Simulation summary

- Ge2N2O (space group Imm2): GGA-PBE atomic volume 14.3 A^3/atom; vs experiment: Ge2N2O (Cmc21): volume = 13.68 Å³/atom (diffraction)
- MgAl2 (space group P-3m1): r²SCAN atomic volume 17.9 A^3/atom
- BaSrGa8 (space group C2/m): PET-MAD-S 1.6 (machine-learned potential) atomic volume 21.6 A^3/atom
- LiBaP (space group P-62m): PBE+D3(BJ) atomic volume 25.0 A^3/atom
- CoPd2Si6 (space group Immm): DFT-LDA atomic volume 14.4 A^3/atom
- Ta3W2C5 (space group R-3m), external pressure of 6 GPa: r²SCAN atomic volume 10.7 A^3/atom
- CuAlO2 (cuprous aluminate) (space group P4/mmm), external pressure of 12 GPa: GGA-PBE atomic volume 9.9 A^3/atom; vs experiment: CuAlO2 (R-3m) at ambient pressure: volume = 10.04 Å³/atom (diffraction)
- AsGa2AlN4 (space group P-4m2), external pressure of 9 GPa: DFT-LDA atomic volume 11.2 A^3/atom
- BaCaHf2O6 (space group Fm-3m): SevenNet-0 (machine-learned potential) atomic volume 14.3 A^3/atom
- MoRu (space group P-6m2), -2% uniaxial strain along [11-20]: MACE-MPA-0 (machine-learned potential) atomic volume 14.8 A^3/atom
- WSeTe (space group P-3m1): PBE+D3(BJ) atomic volume 22.0 A^3/atom
- ThTc2Si2 (space group I4/mmm), (001) plane strained biaxially by -1.6%: r2SCAN+SOC atomic volume 17.6 A^3/atom
- Ti2N2O (space group Cmc21): GGA-PBEsol atomic volume 16.3 A^3/atom
- CuSnAlAs2 (space group Pmmm): SevenNet-l3i5 (machine-learned potential) atomic volume 24.0 A^3/atom
- PtSTe (space group P21/m): PBE+D3(BJ) atomic volume 20.9 A^3/atom
- Ba2STe (space group R-3m), -0.75% biaxial strain in the (0001) plane: GGA-PBEsol atomic volume 36.3 A^3/atom
- MgNi3O4 (space group R-3m), (11-20) plane strained biaxially by -1.2%: GGA-PBEsol atomic volume 8.7 A^3/atom
- Ga5AlN6 (space group P3m1): GGA-PBEsol atomic volume 11.2 A^3/atom
- TiVGe2 (space group Pmmm), external pressure of 3 GPa: PET-OMat-S (machine-learned potential) atomic volume 15.0 A^3/atom
- LaY (space group P-6m2), (0001) plane strained biaxially by +1.2%: PET-OMAD-S (machine-learned potential) atomic volume 33.2 A^3/atom
- YAlO3 (space group R-3c): DFT-LDA atomic volume 9.7 A^3/atom; vs experiment: YAlO3 (P63/mmc): volume = 12.34 Å³/atom (diffraction)
- AuInSSe (space group P3m1): PBE+D3(BJ) atomic volume 26.5 A^3/atom
- MgPt (space group P213): TPSS atomic volume 16.3 A^3/atom
- Ba4InNbO8 (space group C2/m), (100) plane strained biaxially by +1%: r²SCAN atomic volume 16.8 A^3/atom